Calculated properties

Crystal; Space group; Functional; Remark; Formation energy [eV per atom]; experiment
TiPbLiH6; F-43m, cubic; PET-OMat-S (machine-learned potential); -; 0.1; -
Ti2PbSrO6; Pmm2, orthorhombic; DFT-PBEsol; doubtful: it includes the strain energy of another functional's geometry; -2.8; -
cristobalite-like GeSe2; I-42d; DFT-r2SCAN; doubtful: it includes the strain energy of another functional's geometry; -0.3; GeSe2 (phase not stated): formation enthalpy -93.2 kJ/mol (single crystal, 298.15 K, mean of two discrepant calorimetric methods, uncertainty 12 kJ/mol, fluorine combustion)
Pb2TlCsF6; R3, rhombohedral; DFT-PBE; -; -2.3; -
Zn2Pb3MgTe6; P3m1, trigonal; DFT-PBEsol; -; -0.3; -
vulcanite CuTe; Pmmn; MS2; doubtful: it includes the strain energy of another functional's geometry; -0.1; formation enthalpy -6 kcal/mol (298 K)
HfSiO4; P-3m1, trigonal; DFT-PBE; -; -2.9; HfSiO4 (I41/amd): formation enthalpy -2050 kJ/mol (powder, 298 K, drop solution calorimetry)
Ti3TaSi4; Pmmm, orthorhombic; PET-OMAD-S (machine-learned potential); -; -0.5; -